Compound	Symmetry	System	Method	Result	experiment
Sc3LaB	#221	-	DFT (LDA)	incompressibility 68 GPa	-
YPdIn	#216	-	PET-MAD-S 1.6 (machine-learned potential)	minimum optical phonon frequency ω_min at the Γ point (imaginary modes negative) 117.4 cm-1	-
ordered AlP0.5As0.25Sb0.25	#25	-	GFN1-xTB (tight binding)	minimum optical phonon frequency ω_min at the Γ point (imaginary modes negative) 37.40 cm-1	-
cubic GeTe	Fm-3m	-	DFT-PBEsol	atomic volume 26.9 A^3/atom	volume 26.81 Å³/atom (diffraction)
Hg3S2Te	C2	P1 order with 13% unlike pairs	MACE-MPA-0+D3(BJ) (machine-learned potential)	polycrystalline shear wave velocity 1.211 km s⁻¹; elastic Debye temperature θ_D 135.2 K	-
ordered CdS0.75Te0.25	#166	-	DFT-PBEsol	atomic volume 21.4 A^3/atom	-
SnPtSe4	-	two-dimensional structure, in-plane uniaxial ε = +1.2%, ⊥ shortest lattice translation	DFT (LDA)	strain energy 1.075 meV/atom; in-plane uniaxial stress (+ tensile, − compressive) 0.819 N/m	-
Ba2ZrNbO6	#123	-	DFT-PBE	lattice parameter a 4.172 Å; c lattice constant 8.362 Å; ρ 6.329 g/cm³; average nearest-neighbor distance ⟨d_NN⟩ 2.243 Å; shortest center-to-vertex distance in the O coordination polyhedron 2.041 Å; maximum first-shell bond length around oxygen 2.140 Å	-
ordered Al0.5In0.5P0.5As0.5	#160	biaxially strained by +1.6% in the (11-20) plane	DFT-PBE	reciprocal of the direction-averaged inverse hole effective mass 0.155 m₀; strain energy 5.073 meV/atom; direction-averaged in-plane stress σ_ip (positive for tension) 2.022 GPa	-
CuS	Pmmn	-	r2SCAN+rVV10	N(E) within ~0.2 eV of E_F 0.567 states/eV per atom; ⟨v_F⟩ 4.309 10⁵ m/s	-
Cs2CdPbH6	#225	-	PBEsol+D3	atomic volume 16.4 A^3/atom	-
ZrTi5N6	#12	+1.5% uniaxial deformation along [100], cell otherwise fixed	MS2	N(E) within ~0.4 eV of E_F 0.408 states/eV per atom	-
MoS2	-	two-dimensional structure	DFT-PBEsol	ionisation energy 5.97 eV	-
Nb3AsP2	#44	+2% uniaxial deformation along [100], cell otherwise fixed	PET-OMat-S (machine-learned potential)	strain energy 5.843 meV/atom; applied uniaxial stress (σ > 0 for tension) 5.477 GPa	-
BaPbHf2O6	#123	-	HSE06@PBE	computed bandgap energy 4.85 eV	-
NiPd	#166	at 3 GPa	DFT-PBEsol	total magnetic moment per atom 0.53 μ_B/atom	-